Computed values

Formula  Space group  Case  Theory  Result  experiment
tetragonal Fe2MnTi3  P4/mmm  at 8 GPa  DFT-LDA  density of states N(E) averaged over approximately E_F ± 0.2 eV 0.731 states/eV per atom; largest local magnetic moment (spin contribution) 0.002 μB  -
tetragonal Au2CuTa  P4/mmm  -  AM05  calculated band gap E_g 0.00 eV  -
half-Heusler LuNiSb  F-43m  -  r2SCAN meta-GGA  lowest optical phonon frequency at Γ (imaginary shown as negative) 160.1 cm-1; orientation-averaged phonon thermal conductivity at 300 K 11.10 W/m-K; mean phonon thermal conductivity κ_ph at 300 K, excluding phonon-isotope scattering 11.34 W/m-K  thermal conductivity 5.9 W/(m K) (polycrystal, 300 K, less the electrons' part, laser flash)
orthorhombic Ge2Ta  Fddd  -  DFT (PBEsol)  electron-phonon coupling parameter 0.609; electronic mean free path ℓ at 300 K 5.184 nm  -